{"compound": "Nb2Ru3In", "space_group": "P4/mmm, no. 123", "method": "PET-MAD-S 1.6 (machine-learned potential)", "bulk modulus B [GPa]": 172}
{"compound": "ordered Sc0.2Ga0.4Al0.4N", "space_group": "R3m, no. 160", "method": "DFT (PBEsol)", "electron effective mass m* [m_e]": 0.24}
{"compound": "Al3PAs2", "space_group": "P3m1, no. 156", "system": "at the lattice parameters of Al3PSb2", "method": "AM05", "computed band-gap energy [eV]": 0.95}
{"compound": "ordered WTaSi3.5Ge0.5", "space_group": "I4mm, no. 107", "method": "PET-MAD-S 1.6 (machine-learned potential)", "elastic stiffness constant C44 [GPa]": 180.7, "ν (Hill average)": 0.163, "longitudinal wave speed cL in a polycrystal [km/s]": 6.204, "transverse wave speed cT in a polycrystalline solid [km/s]": 3.937, "Debye temperature derived from elastic moduli [K]": 535.2}
{"compound": "lonsdaleite germanium", "system": "2H diamond input geometry", "method": "DFT (PBEsol)", "lowest zone-center optical phonon frequency (negative if imaginary) [cm^-1]": 50.41, "direction-averaged lattice contribution to the thermal conductivity at 300 K [W/m-K]": 40.69, "phonon thermal conductivity κph in the plane normal to c at 300 K [W/m-K]": 41.88, "κL,c(300 K) [W/m-K]": 38.30, "average κL at 300 K (isotopically pure) [W/m-K]": 45.27, "measured": "Ge (Fd-3m): thermal conductivity = 58 W/(m K) (300 K), thermal conductivity = 60 W/(m K) (300 K, handbook value); Ge (diamond, Fd-3m): thermal conductivity = 0.6 W/(cm K)"}
{"compound": "ordered Sc2TiMg0.5Zn0.5N", "space_group": "I4/mmm, no. 139", "method": "r²SCAN+D3(BJ)", "formation energy per atom [eV per atom]": -0.97}
{"compound": "SrMg2As2", "space_group": "P-3m1, no. 164", "method": "PET-OMat-S+D3(BJ) (machine-learned potential)", "atomic volume [A^3/atom]": 24.4}
{"compound": "ordered In0.375Ga0.625Sb", "space_group": "P3m1, no. 156", "method": "PET-OMat-S (machine-learned potential)", "lowest zone-center optical phonon frequency (negative if imaginary) [cm^-1]": 19.04, "direction-averaged lattice contribution to the thermal conductivity at 300 K [W/m-K]": 6.893, "phonon thermal conductivity κph in the plane normal to c at 300 K [W/m-K]": 7.628, "κL,c(300 K) [W/m-K]": 5.423, "average κL at 300 K (isotopically pure) [W/m-K]": 6.947}